Computed values

* Zn2GaO2N [Cmc21, no. 36]: r2SCAN+rVV10 average volume per atom 11.6 Å^3/atom
* Cs2Mg3H8 [C2/m, no. 12]: r2SCAN average volume per atom 16.8 Å^3/atom
* ordered CdTe0.25S0.75 [R3m, no. 160]: r2SCAN average volume per atom 27.6 Å^3/atom
* SrMgO2 [P3121, no. 152]: r2SCAN average volume per atom 15.3 Å^3/atom
* delta-tantalum nitride: r2SCAN average volume per atom 10.6 Å^3/atom [experiment: TaN (P6/mmm): volume = 11.28 Å³/atom (diffraction)]
* cubic scandium nitride: r2SCAN average volume per atom 11.4 Å^3/atom [experiment: volume = 11.46 Å³/atom (diffraction)]
* Pt6Cu5Ge [Cmmm]: r2SCAN average volume per atom 13.6 Å^3/atom
* BiCuOTe [P4/nmm]: r2SCAN average volume per atom 19.5 Å^3/atom